Computed values

## AgBe2AlO4 [#164]
HSE06 hybrid DFT results
computed bandgap energy: 3.49 eV

## Mg2HgZnTe4 [#121]
r2SCAN+rVV10 results
computed bandgap energy: 1.45 eV

## Pb2TaS2 [#194]
vdW-DF3-opt2 results
computed bandgap energy: 0.00 eV

## Cd9In14GeS32 [#160]
HSE06 hybrid DFT results
computed bandgap energy: 0.78 eV

## AgSc3S4Cl2 [#12]
r2SCAN meta-GGA results
computed bandgap energy: 1.62 eV

## tetragonal Ru2Si3
HSE06 hybrid DFT results
computed bandgap energy: 0.87 eV
observed: band gap 0.44 eV (high-temperature, thermal gap)

## Rb4Lu3BiO8 [#194]
HSE06 hybrid DFT results
computed bandgap energy: 3.70 eV

## Ga2O3 [#60]
HSE06 hybrid DFT results
computed bandgap energy: 4.30 eV
observed: Ga2O3 (β, C2/m): band gap 4.6 eV

## KBa3SrSiS4 [#82]
r2SCAN meta-GGA results
computed bandgap energy: 2.68 eV

## CdZnSn2O6 [#73]
HSE06 hybrid DFT results
computed bandgap energy: 2.19 eV

## CsNaCuTaTe2Se2 [Ama2]
HSE06 hybrid DFT results
computed bandgap energy: 2.26 eV

## GdMg15PSe15 [#107]
r2SCAN meta-GGA results
computed bandgap energy: 1.24 eV

## AuSc2GaO5 [#187]
r2SCAN meta-GGA results
computed bandgap energy: 2.04 eV

## SnS [#62]
QSGW results
computed bandgap energy: 1.21 eV
observed: band gap 1.15 eV (orthorhombic layered, 80 K, optical absorption)

## Ag7Ga8MoTe4S12 [#1]
HSE06 hybrid DFT results
computed bandgap energy: 0.56 eV

## Ca4SnSe5 [#87]
HSE06 hybrid DFT results
computed bandgap energy: 1.90 eV
observed: Sn0.2Ca0.8Se (alloy, Fm-3m): band gap 2.0 eV (film)